Calculated properties

PBE run on tetragonal Cs₂ClBr (#99) finished: elastic constant C33 = 29.92 GPa, elastic constant C44 = 4.53 GPa
GFN1-xTB (tight binding) run on molybdenite (MoS₂) (#194), pressure: 1 GPa (remark: doubtful: it relaxed to a cell whose proportions differ from the given one's by over 8%) finished: elastic constant C33 = 96.42 GPa, elastic constant C44 = 8.31 GPa; vs expt.: MoS2 (2H, P63/mmc) at ambient pressure: C33 = 52 GPa (picosecond interferometry); MoS2 (P63/mmc) at ambient pressure: C44 = 18.6 GPa
PBEsol run on wurtzite AlSb finished: elastic constant C33 = 110.0 GPa, elastic constant C44 = 22.56 GPa
PBE run on trigonal MgSiN₂ (#156) finished: elastic constant C33 = 309.2 GPa, elastic constant C44 = 58.89 GPa, Poisson's ratio (Hill average) = 0.268, longitudinal speed of sound in a polycrystal = 9.243 km/s, transverse speed of sound in a polycrystal = 5.204 km/s, elastic Debye temperature = 772.8 K; vs expt.: MgSiN2 (Pna21): Poisson's ratio = 0.237 (ceramic), longitudinal speed of sound = 10.33 km/s (polycrystal), transverse speed of sound = 5.99 km/s (polycrystal), Debye temperature = 900 K (polycrystal, from elastic constants)
PBE run on tetragonal TiZrPb₂O₆ (#123) finished: elastic constant C33 = 282.3 GPa, elastic constant C44 = 77.06 GPa, Poisson's ratio (Hill average) = 0.283, longitudinal speed of sound in a polycrystal = 5.893 km/s, transverse speed of sound in a polycrystal = 3.241 km/s, elastic Debye temperature = 451.1 K
LDA run on rhombohedral AlBN₂ (#160) finished: elastic constant C33 = 701.4 GPa, elastic constant C44 = 124.7 GPa, Poisson's ratio (Hill average) = 0.264, Vickers hardness (empirical estimate) = 22.39 GPa, longitudinal speed of sound in a polycrystal = 11.66 km/s, transverse speed of sound in a polycrystal = 6.609 km/s
LDA run on hexagonal GaBP₂ (#187) finished: elastic constant C33 = 24.55 GPa, elastic constant C44 = 7.80 GPa, Poisson's ratio (Hill average) = 0.283
PBE run on hexagonal ZnSe (#186), fixed ZnS cell finished: elastic constant C33 = 168.3 GPa, elastic constant C44 = 18.57 GPa, Poisson's ratio (Hill average) = 0.404, longitudinal speed of sound in a polycrystal = 4.829 km/s, transverse speed of sound in a polycrystal = 1.942 km/s, elastic Debye temperature = 240.3 K; vs expt.: unstrained ZnSe (F-43m): Poisson's ratio = 0.29, longitudinal speed of sound = 4.37 km/s, transverse speed of sound = 2.46 km/s, Debye temperature = 278.5 K (from elastic constants, ultrasonic elastic constants at low temperature)
r²SCAN run on wurtzite GaSb (P63mc) finished: elastic constant C33 = 123.0 GPa, elastic constant C44 = 27.60 GPa, Poisson's ratio (Hill average) = 0.246, Vickers hardness (empirical estimate) = 4.962 GPa, longitudinal speed of sound in a polycrystal = 4.206 km/s, transverse speed of sound in a polycrystal = 2.442 km/s; vs expt.: GaSb (F-43m): microindentation hardness = 4.48 GPa, longitudinal speed of sound = 4.26 km/s (298 K), transverse speed of sound = 2.52 km/s; GaSb (zincblende, F-43m): Poisson's ratio = 0.31
PBEsol run on ZrO2 (P42/nmc) finished: elastic constant C33 = 311.6 GPa, elastic constant C44 = 34.22 GPa, Poisson's ratio (Hill average) = 0.322, longitudinal speed of sound in a polycrystal = 6.906 km/s, transverse speed of sound in a polycrystal = 3.537 km/s, elastic Debye temperature = 528.8 K; vs expt.: Poisson's ratio = 0.31 (298 K, partially stabilised with 3 mol% Y2O3); ZrO2 (phase not stated): longitudinal speed of sound = 7020 m/s (ceramic, sample density 5.70 g/cm3), transverse speed of sound = 3660 m/s (ceramic, sample density 5.70 g/cm3)
PBE run on tetragonal PbScY (#139) finished: elastic constant C33 = 140.2 GPa, elastic constant C44 = 29.66 GPa
rVV10 run on rhombohedral BP (#160) finished: elastic constant C33 = 25.92 GPa, elastic constant C44 = 4.70 GPa, Poisson's ratio (Hill average) = 0.234; vs expt.: BP (F-43m): Poisson's ratio = 0.19
PBEsol run on wurtzite ZnTe finished: elastic constant C33 = 101.1 GPa, elastic constant C44 = 19.30 GPa, Poisson's ratio (Hill average) = 0.302, longitudinal speed of sound in a polycrystal = 3.808 km/s, transverse speed of sound in a polycrystal = 2.026 km/s, elastic Debye temperature = 222.2 K; vs expt.: ZnTe (F-43m): Poisson's ratio = 0.3, longitudinal speed of sound = 3.8 km/s (298 K), Debye temperature = 225 K (from low-temperature elastic constants, on a single crystal)
r2SCAN+D3(BJ) run on tetragonal In₂PAs (#115) finished: elastic constant C33 = 93.64 GPa, elastic constant C44 = 43.07 GPa, Poisson's ratio (Hill average) = 0.289, Vickers hardness (empirical estimate) = 4.872 GPa, longitudinal speed of sound in a polycrystal = 4.563 km/s, transverse speed of sound in a polycrystal = 2.487 km/s
PBE+D3(BJ) run on MgI2 (R-3m) finished: elastic constant C33 = 22.21 GPa, elastic constant C44 = 5.63 GPa, Poisson's ratio (Hill average) = 0.251
r²SCAN run on tetragonal GaBAs₂ (#115), fixed GaBP₂ cell finished: elastic constant C33 = 280.2 GPa, elastic constant C44 = 99.26 GPa, Poisson's ratio (Hill average) = 0.291, longitudinal speed of sound in a polycrystal = 6.796 km/s, transverse speed of sound in a polycrystal = 3.690 km/s, elastic Debye temperature = 490.1 K
PBE run on Li2Ca4AgCd (R-3m) finished: elastic constant C33 = 50.33 GPa, elastic constant C44 = 12.44 GPa
optB88-vdW run on trigonal AlInScN₃ (#156) finished: elastic constant C33 = 412.1 GPa, elastic constant C44 = 103.4 GPa
LDA run on rutile SnO₂ (#136) finished: elastic constant C33 = 403.6 GPa, elastic constant C44 = 84.12 GPa, Poisson's ratio (Hill average) = 0.332, longitudinal speed of sound in a polycrystal = 6.500 km/s, transverse speed of sound in a polycrystal = 3.262 km/s, elastic Debye temperature = 473.4 K; vs expt.: C33 = 449.6 GPa (cassiterite (rutile structure), 298 K), C44 = 103.7 GPa (single crystal), Poisson's ratio = 0.294 (rutile, 298 K, Hill average from single-crystal constants, ultrasonic pulse), longitudinal speed of sound = 6.91 km/s (polycrystal, ultrasonic), transverse speed of sound = 3.4 km/s (cassiterite), Debye temperature = 563 K (rutile)
PBE run on rhombohedral AlYO₃ (#160) finished: elastic constant C33 = 282.1 GPa, elastic constant C44 = 112.0 GPa, Poisson's ratio (Hill average) = 0.303, longitudinal speed of sound in a polycrystal = 7.763 km/s, transverse speed of sound in a polycrystal = 4.127 km/s, elastic Debye temperature = 598.6 K; vs expt.: AlYO3 (Pnma): longitudinal speed of sound = 8.127 km/s (isotropic value from measured K); AlYO3 (perovskite structure, Pnma): transverse speed of sound = 4.57 km/s (polycrystal)
r²SCAN run on hexagonal SnLi₈O₆ (#185) finished: elastic constant C33 = 131.8 GPa, elastic constant C44 = 56.56 GPa, Poisson's ratio (Hill average) = 0.247, longitudinal speed of sound in a polycrystal = 6.729 km/s, transverse speed of sound in a polycrystal = 3.902 km/s, elastic Debye temperature = 602.0 K
PBE run on trigonal Pb₃SiSe (#156) finished: elastic constant C33 = 24.77 GPa, elastic constant C44 = 3.28 GPa
PBEsol run on Pb4Te3Se (R3m) finished: elastic constant C33 = 51.33 GPa, elastic constant C44 = 34.64 GPa, Poisson's ratio (Hill average) = 0.257, longitudinal speed of sound in a polycrystal = 2.887 km/s, transverse speed of sound in a polycrystal = 1.650 km/s, elastic Debye temperature = 170.9 K
LDA run on hexagonal PtLi₂ (#191) finished: elastic constant C33 = 276.5 GPa, elastic constant C44 = 20.18 GPa, Poisson's ratio (Hill average) = 0.310, longitudinal speed of sound in a polycrystal = 3.727 km/s, transverse speed of sound in a polycrystal = 1.954 km/s, elastic Debye temperature = 277.8 K